First-principles data

Formula & Symmetry & Case & Method & Remark & Result & experiment \\
\hline
hexagonal SnMgLi & P6$_3$/mmc & - & WC & - & DOS near E$_F$ (about ±0.2 eV) 0.422 states/eV per atom & - \\
Ti2Mo2CN3 & P3m1 & -1.5% uniaxial strain along [0001] & PBE & doubtful & DOS near E$_F$ (about ±0.2 eV) 0.546 states/eV per atom; spin polarisation in the vicinity of the Fermi level -18.76 %; maximum local spin moment 0.332 Bohr magnetons & - \\
cubic Fe (iron) & Fm-3m & +1.6% biaxial strain in the (001) plane & PBE & doubtful & DOS near E$_F$ (about ±0.2 eV) 1.775 states/eV per atom; mean carrier speed at the Fermi energy 3.458 10⁵ m/s; energy relative to the unstrained structure 7.196 meV per atom; average in-plane stress (tensile positive) 6.615 GPa & - \\
orthorhombic Ni$_2$CoMn & Pmmm & +0.75% uniaxial strain along [010] & LDA & - & DOS near E$_F$ (about ±0.2 eV) 1.407 states/eV per atom; mean carrier speed at the Fermi energy 1.938 10⁵ m/s; spin polarisation in the vicinity of the Fermi level 2.70 %; maximum local spin moment 2.648 Bohr magnetons & - \\
NaCl-type lanthanum arsenide & - & at 4 GPa & PBEsol & doubtful & DOS near E$_F$ (about ±0.2 eV) 0.131 states/eV per atom & - \\
monoclinic NbHfSe$_4$ & P2/m & at 4 GPa & r2SCAN+D3(BJ) & - & DOS near E$_F$ (about ±0.2 eV) 0.384 states/eV per atom & - \\
BaZr3O6 & P4/mmm & - & PBE & - & DOS near E$_F$ (about ±0.2 eV) 0.536 states/eV per atom & - \\
cubic Pb$_3$Y & Pm-3m & - & r2SCAN & - & DOS near E$_F$ (about ±0.2 eV) 0.558 states/eV per atom & - \\
tetragonal CuAlO$_2$ (copper aluminum oxide) & P4/mmm & - & LDA & doubtful & DOS near E$_F$ (about ±0.2 eV) 0.249 states/eV per atom & - \\
Ga$_2$Te$_2$S & - & isolated sheet & PBEsol & - & DOS near E$_F$ (about ±0.2 eV) 0.382 states/eV per atom & - \\
monoclinic NiTiHf$_2$Si$_4$ & Pm & +3.6% shear strain between [100] and [010] & PBEsol & - & DOS near E$_F$ (about ±0.2 eV) 0.534 states/eV per atom; energy relative to the unstrained structure 5.012 meV per atom; stress in shear 2.887 GPa & - \\
rhombohedral Cr$_3$TiO$_6$ & R3 & +1.5% shear strain between [1-100] and [0001] & PBE & - & DOS near E$_F$ (about ±0.2 eV) 0.408 states/eV per atom; spin polarisation in the vicinity of the Fermi level -97.10 %; maximum local spin moment 2.362 Bohr magnetons; energy relative to the unstrained structure 0.656 meV per atom; stress in shear 1.484 GPa & - \\
cubic AlZnAu & F-43m & on the lattice of PtZnAl & rSCAN & - & DOS near E$_F$ (about ±0.2 eV) 0.313 states/eV per atom; mean carrier speed at the Fermi energy 12.79 10⁵ m/s & - \\
Sr2RuNbO6 & P4/mmm & +2% uniaxial strain along [110], other dimensions held & PBE & - & DOS near E$_F$ (about ±0.2 eV) 0.250 states/eV per atom; maximum local spin moment 0.908 Bohr magnetons; energy relative to the unstrained structure 4.026 meV per atom; σ$_{uniaxial}$ (tensile > 0) 5.289 GPa & - \\
rhombohedral InAuSSe & R3m & - & LDA & - & DOS near E$_F$ (about ±0.2 eV) 0.510 states/eV per atom; mean carrier speed at the Fermi energy 5.439 10⁵ m/s & - \\
YVO3 & Imma & +2% uniaxial strain along [010] & WC & - & DOS near E$_F$ (about ±0.2 eV) 0.510 states/eV per atom; spin polarisation in the vicinity of the Fermi level 99.46 %; maximum local spin moment 1.414 Bohr magnetons & unstrained YVO3 (low-temperature perovskite phase (below 75 K), Pnma): ordered moment = 1.72 μB (single crystal, for V, neutron diffraction magnetic refinement) \\